Computed values

| Compound | Symmetry | System | Functional | Remark | low-frequency dielectric constant | measured |
|---|---|---|---|---|---|---|
| rhombohedral Sr2SbBr | R-3m | - | PBEsol | doubtful | 15 | - |
| cubic LiLuC | F-43m | - | PBEsol | doubtful | 18 | - |
| rutile GeO2 | P42/mnm | +4.5% shear strain between [001] and [110] | PBEsol | - | 14 | unstrained GeO2 (P42/mnm): static permittivity 14.5 (single crystal, in the basal plane, infrared reflectance) |
| AlSiCN | P3m1 | +2.4% biaxial strain in the (0001) plane, other dimensions held | LDA | - | 10 | - |